AM05 gives NiV11 (Immm) a density of states within about 0.4 eV of the Fermi energy of 1.262 states/eV per atom.

r2SCAN predicts that Ti4Mn2Rh4Au2Al3Ga (Fmm2) (+1.5% uniaxial strain along [010]) has an a-axis length of 8.476 Å, a unit-cell edge length b of 8.621 Å, a c-axis lattice parameter of 12.47 Å, a mass density of 9.165 g/cm³, an average nearest-neighbor distance ⟨dNN⟩ of 2.594 Å and a shortest Al–neighbor distance in the first coordination shell of 2.587 Å.

PBEsol+DMFT predicts that Ni3Sr4P (Pmm2) has a long-time d-shell moment in the paramagnet (maximum over sites) of 0.109 μB, a maximum equal-time d-shell moment of 0.914 μB and a m*/m_band of 1.298.

PBEsol predicts that GaCe (Cmcm) ((001) plane strained biaxially by +2%) has an a-axis length of 4.375 Å, a unit-cell edge length b of 11.25 Å, a c-axis lattice parameter of 4.013 Å, a mass density of 7.059 g/cm³, an average nearest-neighbor distance ⟨dNN⟩ of 2.829 Å and a shortest Ga–neighbor distance in the first coordination shell of 2.577 Å. Experimentally, GaCe (Cmcm) has a = 4.473, b = 11.339, c = 4.201 Å (on the paper's own axes).

r2SCAN+rVV10 gives YScAu2Sn2 (P3m1) (remark: doubtful: the average over energy may be far from the value at the Fermi level itself, and can even change the other way) a density of states within about 0.2 eV of the Fermi energy of 0.210 states/eV per atom.

PBEsol predicts that AlPtFe2C (P4/mmm) has a V/N of 12 Å³ per atom.

optB88-vdW gives Zr2PdSi2 (Immm) (+1% uniaxial strain along [010]) a calculated band gap of 0.0 eV.

LDA predicts that a 2D sheet of Sn4Se3Te (using the Ge4Se3Te cell parameters) (remark: doubtful: the gap is so narrow that the bands may be inverted) has a mh* (harmonic average over directions) of 0.095 m0.

PBEsol gives Ti3Rh6Fe2Ni (C2/m) a V/N of 13 Å³ per atom.

optB88-vdW predicts that C12H12Cl4CuN2 (P-1) has a maximum site-projected spin moment of 0.467 μB.

PBEsol predicts that Pd2Co5 (Immm) (FM) has a heat of formation of 0.1 eV/atom.

TPSS predicts that cubic potassium cadmium fluoride (Pm-3m) has a heat of formation of -2.4 eV/atom.